DFT results

PBEsol+SOC run on Fe2NiZnC in P4/mmm, No. 123 finished: calculated bandgap = 0.00 eV
GW (G₀W₀@PBEsol) run on BaLaNSe in Pca21, No. 29 finished: calculated bandgap = 1.69 eV
OFR2 run on 1T-TaS2 in P-3m1, +1% uniaxial strain along [11-20] finished: calculated bandgap = 0.00 eV
WC run on NbZn2Tl in P4/mmm finished: calculated bandgap = 0.00 eV
v2-sregTM run on indium monoantimonide (InSb) in Pmna, No. 53, [001] axis strained uniaxially by -1.5% finished: calculated bandgap = 0.00 eV [lab value: unstrained InSb (zinc blende, F-43m): band gap = 0.17 eV (300 K, FTIR transmittance)]
rVV10 run on HfNi2Zn in P4/mmm finished: calculated bandgap = 0.00 eV
HSE12 run on Zr3NbMg2C2 in P3m1 finished: calculated bandgap = 0.00 eV
r²SCAN run on aluminum orthoniobate (AlNbO4) in Cmcm, No. 63, using the AlVO4 cell parameters (remark: doubtful: two programs disagree under PBEsol) finished: calculated bandgap = 4.00 eV
WC run on ZnY2Pd3 in P4/mmm finished: calculated bandgap = 0.00 eV
GGA-PBEsol run on MgNiO2 in P4/mmm finished: calculated bandgap = 0.00 eV
GW (G₀W₀@PBEsol) run on Ca2HfGeO6 in I4/m, No. 87 finished: calculated bandgap = 6.56 eV
HSE run on SrPdIn in Pnma, No. 62 finished: calculated bandgap = 0.00 eV
GGA-PBEsol run on Ca4Ag3Ge in R-3m, +1.6% uniaxial strain along [11-20], other dimensions held finished: calculated bandgap = 0.00 eV
revTPSS run on hafnium(III) nitride (HfN) in P63/mmc, No. 194, relaxed from the NiAs structure type finished: calculated bandgap = 0.00 eV [lab value: HfN (Fm-3m): band gap = 0 eV (a metal, no gap)]
rMS-RPBEl run on Fe3CoAl4 in P4/mmm, No. 123, pressure: 4 GPa finished: calculated bandgap = 0.00 eV
HSE run on Ga3BN2Sb2 in Pm finished: calculated bandgap = 0.00 eV